C8H8Cu2N8 (P21/c): calculated and measured properties

Volume. Calculations give 10.75 Å³/atom with r2SCAN+rVV10. Measurements give 11.31 Å³/atom (203 K, diffraction).